DFT results

When gaseous CoHCl2 (name: dichlorohydridocobalt) is calculated with binary-encounter-Bethe (BEB) theory on Hartree-Fock orbitals with an ωB97M-V threshold (remark: not checked against measurements; Hartree-Fock's electronic state may differ from DFT's), the k_iz (Maxwellian, T_e = 2 eV) is 1.5e-16 m³/s, the k_iz (Maxwellian, T_e = 3 eV) is 1.5e-15 m³/s, the k_iz (Maxwellian, T_e = 5 eV) is 1.1e-14 m³/s and the k_iz (Maxwellian, T_e = 10 eV) is 6.2e-14 m³/s.
When the gas-phase protolysis Ir(EtCp)(chd) + HCl → Ir(chd)Cl + EtCpH (EtCpH: 1-ethylcyclopentadiene, chd: 1,3-cyclohexadiene) is calculated with PW6B95-D3(BJ)//ωB97X-D3(BJ) (remark: the same calculation in ωB97M-V missed its lab check on activation energies), the singlet TS enthalpy relative to isolated reactants (T = 298 K) is 107.5 kJ mol⁻¹.
When *AlH2F → *AlHF + *H on the Al/Co-terminated CoAl(110) facet is calculated with RPBE//rev-vdW-DF2 (remark: this method puts whole depositions too far uphill), the reaction energy relative to isolated adsorbed species, without coadsorbate interactions is -0.19 eV.
We ran PBE0-D3(BJ)//ωB97X-D3(BJ) on the gas-phase dissociation HfCl2(NEtMe) → HfCl2 + NEtMe (remark: not checked against measurements) and found that its bond dissociation energy at 0 K is 4.07 eV.
We ran rev-vdW-DF2 on the reaction RuO4* → RuO3* + O* on Al-terminated RuAl(100) precovered with 2.8 CH3 per nm² (1.07 nm² cell) (remark: this method missed its lab check on clean surfaces' barriers; the barrier may be too high, as the path starts above the reactants' lowest state) and found that its TS energy vs. gas-phase reactant is -6.83 eV and its transition-state destabilisation relative to the clean surface, both energies referenced to the gas (positive = less stable) is 0.30 eV.
When the etch step (*O)Si(CH3)3 + HF(g) + NH3(g) → (*O)SiF(CH3)2 + CH4(g) + NH3(g) (HF replacing CH3, with NH3 as the proton's relay) on TMS-capped α-cristobalite SiO2(101) (2.4 OTMS/nm², 2.4 OH/nm²) (periodic surface cell, 1.63 nm² in area) is calculated with ωB97M-V//r2SCAN+rVV10 (remark: r2SCAN+rVV10 missed its lab check on barriers; a higher saddle may lie on the way), the ΔE‡ relative to the adsorbed state is 2.17 eV, the ΔE_TS (relative to the separated reactants) is 0.82 eV and the E_TS − E_products(ads) is 3.23 eV.
We ran DFT-r2SCAN on an extra Rh atom in amorphous Pd80Si20 (relaxed from the largest voids, mean over sites) (remark: this method missed its lab check; a learned potential made the glass; single hops understate the barrier to diffusion) and found that its lowest single-hop migration barrier is 0.95 eV.
We ran DFT-r2SCAN on an In atom (neighbours O at 2.14, 2.14, 2.17, 2.20 and 2.23 Å; nearest metal Zn at 3.13 Å; 2.63 Å from the defect) at interstitial H (charge +1; as a hydroxyl; nearest metals Ga at 2.3 Å, Ga at 2.4 Å, In at 2.6 Å, Ga at 3.0 Å and Ga at 3.0 Å) in amorphous InGaZnO4 (cooled at 3 K/ps) (remark: such values missed their lab check, which had only other elements; a learned potential made the glass) and found that its ¹¹⁵In C_Q is 204 MHz and its electric field gradient asymmetry parameter is 0.43.
We ran r2SCAN-D4//ωB97X-D3(BJ) on the reaction RuI(CO)(g) + e⁻ → Ru(CO)⁺(g) + I(g) + 2e⁻ (remark: not checked against measurements; a ground state's spin is unsure) and found that its thermochemical threshold E_th(0 K) is 10.27 eV.
When AsO2(OH)⁻(g) → AsO2(g) + OH⁻(g) is calculated with ωB97M-V//ωB97X-D3(BJ) (remark: not checked against measurements), the 0 K dissociation energy is 3.86 eV.
We ran a collision-limit estimate on r2SCAN-D4//PBE0-D3(BJ) on the gas-phase reaction Al(dmae)3 → Al(dmae)2 + dmae (dmae: 2-dimethylaminoethoxo) (remark: not checked against measurements) and found that its log10 of an upper bound on the high-pressure rate constant in s⁻¹ at 200 °C is -29.8, its log10 of an upper bound on the high-pressure rate constant in s⁻¹ at 300 °C is -20.9 and its log10 of an upper bound on the high-pressure rate constant in s⁻¹ at 400 °C is -14.6.
We ran HSE06 on r2SCAN+rVV10 geometries on charge-compensated Gd/Si co-doped polar orthorhombic HfO2 (Pca2_1) with Gd on 6.25% and Si on 3.12% of cation sites and vacancies on 1.56% of O sites (zero external stress, single Hf29Gd2SiO63 SQS cell, concerted ferroelectric switching via tetragonal geometry) (remark: not checked against measurements) and found that its ferroelectric switching barrier is 52.3 meV per formula unit.
We ran scalar-relativistic r2SCAN on an isolated pair of neutral Sb and Tl atoms (lowest electronic state found, classical scattering by the repulsive part of the potential, Sb striking Tl at rest, by laboratory energy) (remark: not checked against measurements) and found that its nuclear contribution to the stopping cross section at 160 eV is 439 eV Å², its nuclear contribution to the stopping cross section at 479 eV is 878 eV Å², its nuclear contribution to the stopping cross section at 1596 eV is 1710 eV Å² and its nuclear contribution to the stopping cross section at 4787 eV is 2870 eV Å².
When the metal atom (of those within 4 Å) whose 1s level changes most at an O vacancy (charge +2) in amorphous indium zinc oxide with an atomic In:Zn ratio of 1:2 is calculated with LAK ΔSCF on r2SCAN geometries (remark: not checked against measurements; a learned potential made the glass; some sites include a lasting rearrangement of the glass), the Zn 2p XPS BE shift variability between sites where the probed atom is Zn (1 SD, n = 4) is 0.24 eV.
When ZnO:Al (P6_3mc, N_Al = 8.8×10²⁰ cm⁻³, substitutional on 2.08% of the Zn sublattice) (neutral dopants on a regular lattice, r2SCAN cell of the dopant-free crystal, SOC off) is calculated with DFT-r2SCAN (remark: the same calculation in HSE06 missed its lab check), the Fermi level position above the VBM is 2.283 eV, the optical band gap widening is 1.167 eV, the electron optical effective mass is 0.438 m_0 and the unscreened plasma frequency is 1.67 eV.
When HfBr2 adsorbed on the Hf/N termination of HfN(100) is calculated with RPBE//rev-vdW-DF2 (remark: the same calculation in rev-vdW-DF2 missed its lab check), the E_f [reference phases: Hf(s), HBr(g), H2(g)] is -3.37 eV.
We ran ωB97X-D3(BJ) on the gas-phase oxidative-addition pathway from PtCl2(CO) + H2 to PtH2Cl2(CO) (remark: a species has a lower, rearranged form) and found that its Hirshfeld atomic charge q(Pt) in the product is 0.40 e.
When gaseous Rh(thd)(CO)2 (name: dicarbonyl(2,2,6,6-tetramethyl-3,5-heptanedionato)rhodium) is calculated with ωB97M-V//ωB97X-D3(BJ) (remark: not checked against measurements), the vertical IP is 8.15 eV, the adiabatic ionisation potential (AIP) is 7.82 eV, the adiabatic electron affinity is 0.60 eV and the vertical detachment energy (VDE) of the anion is 1.74 eV.
We ran harmonic transition-state theory on rev-vdW-DF2 on CH2C(C)CH(ads) → CH2CC(ads) + CH(ads) on ε-TaN(10-11) (N termination) (remark: this method missed its lab check on barriers) and found that its log10(k_f/s⁻¹) at 200 °C is -1.8, its log10(k_f/s⁻¹) at 300 °C is 0.9, its log10(k_f/s⁻¹) at 400 °C is 2.8 and its log10 of the reverse rate coefficient in s⁻¹ per surface site at 300 °C, for unit coverages of the reacting species is -12.4.
When an O atom (bonded to 2 Ga and 1 Zn; 3.18 Å from the defect) at an O vacancy (charge 0; the missing O was bonded to 2 Ga and 2 Zn; nearest metals Ga at 1.4 Å, Ga at 1.6 Å, Zn at 2.3 Å, Zn at 2.8 Å and Zn at 2.9 Å) in amorphous gallium zinc oxide with an atomic Ga:Zn ratio of 1:1 is calculated with LAK on r2SCAN geometries (remark: such values missed their lab check; a learned potential made the glass), the nuclear quadrupole coupling constant C_Q of ¹⁷O is 4.65 MHz.
When MoO2Cl2_ads + Si(CH3)3_ads → MoO2Cl_ads + SiCl(CH3)3_ads over Mo(110) is calculated with rev-vdW-DF2 (remark: this method missed its lab check), the reaction barrier referenced to the separately adsorbed reactants is 2.30 eV.
When the Cu_6 cluster on OH/H-terminated Si(100)-(2×1) (one OH and one H per dimer, all OH on the same side of the dimer row) (lowest total energy among the structures sampled, no cluster-surface reaction) is calculated with r2SCAN+rVV10 (remark: this method missed its lab check; an atom lies within the surface; rests on an intact structure that is metastable against reacting with the surface), the formation energy per atom with respect to bulk metal is 1.20 eV, the cluster binding energy per atom with respect to atoms in vacuum (> 0 if bound) is 2.94 eV, the energy to split into supported clusters of 4 and 2 atoms is 1.09 eV and the energy to split into supported clusters of 3 and 3 atoms is 1.45 eV.
We ran DFT-PBEsol on wurtzite ZnO with Li on 4.17% of the cation sites and Ga on 4.17% of the cation sites (stress-free, one quasi-random Zn44Li2Ga2O48 cell) (remark: not checked against measurements) and found that its static dielectric constant perpendicular to c at fixed strain is 9.81 and its clamped static relative permittivity along the c axis is 10.68.
When an isolated pair of neutral C and Ne atoms (lowest electronic state found, spin-unrestricted) is calculated with scalar-relativistic r2SCAN (remark: spin-contaminated, so the true ground state's may differ), the net number of unpaired electrons at 0.25 Å is 2.
When a Zn atom (bonded to 6 O at 2.05 to 2.40 Å) in amorphous InGaZnO_x (In/Ga/Zn molar ratio 4/1/1) (quenched, defect-free, sample ID 2) is calculated with LAK on r2SCAN geometries (remark: such values missed their lab check; a learned potential made the glass), the ⁶⁷Zn quadrupolar coupling constant C_Q is 14.4 MHz.
We ran rev-vdW-DF2 on the CoSi(100) surface reaction SiIN(C(CH3)(NCH(CH3)2))(CH(CH3)2) → iPr-amd + SiI (Co/Si termination, all species adsorbed) (iPr-amd: N,N'-diisopropylacetamidinate) (remark: not checked against measurements) and found that its reaction energy relative to isolated adsorbed species, without coadsorbate interactions is -0.50 eV.
We ran transition-state theory on optB88-vdW//r2SCAN+rVV10 on bis(ethylcyclopentadienyl)ruthenium adsorbed on a full inhibitor layer of 1,2-ethanedithiol (bound by ethanedithiol → C2H5S2* + ½ H2; 3.2 per nm²), less one molecule per cell, on bare Ru(0001) (1.57 nm² cell, gas at 10 Pa) (remark: not checked against measurements; with estimated vibrations) and found that its log10 of the equilibrium fractional coverage by the intact molecule at 250 °C, ignoring reactions is -1.6.
We ran DD-PBE0 on HSE06 geometries on O_N in sinoite (Si2N2O) (0 charge state, S = 1/2, symmetry close to C1) (remark: this charge is never the stable one) and found that its total spin-up minus spin-down population of the N atoms is 0.21 electrons, its total spin-up minus spin-down population of the O atoms is 0.13 electrons and its total spin-up minus spin-down population of the Si atoms is 0.66 electrons.
We ran r2SCAN on r2SCAN+rVV10 geometries on an N atom (bonded to H and 2 Si, and to Zr of the surface; donating an H bond to O) of intact adsorbed SiMe3(NHSiMe3) on surface-hydroxylated m-ZrO2(-111) (4.5 OH_br/nm²) (θ = 0.75 nm⁻²) (remark: a bond of the surface opens) and found that its Bader charge on N in the ground state is -1.99 e, its QTAIM charge of N in the presence of the core hole, including the hole's charge is -1.60 e and its gain in QTAIM electron population of the adsorbate due to the core hole (exaggerates the charge transfer) is 0.17.
We ran r2SCAN on r2SCAN+rVV10 geometries on a C atom (bonded to H and 2 C; one of 3 alike) of gaseous tris(acetylacetonato)rhodium (Rh(acac)3) (isolated, in vacuum) and found that its Bader charge on C in the ground state is 0.04 e and its QTAIM charge of C in the presence of the core hole, including the hole's charge is -1.26 e.
Measurements on TiCl3 (P63/mcm) find a volume of 24.77 Å³/atom (diffraction). When β-TiCl3 is calculated with rev-vdW-DF2 (remark: has imaginary modes; open d shells are described poorly without a U), the V/N is 23.8 A^3/atom.
We ran r2SCAN+rVV10 on hydroxylated α-phase Al2O3(0001) with 15.3 bridging OH per nm², after adsorbing 2.9 HF per nm² (periodic surface cell, 1.37 nm² in area) (remark: a rebuilt layer, which a real surface needn't reach) and found that its mean Bader charge of lifted surface O bonded to 1 H from the added atoms, before modification is -1.45 e and its mean q_Bader(O) after modification, lifted surface O bonded to 1 added H atoms is -1.22 e.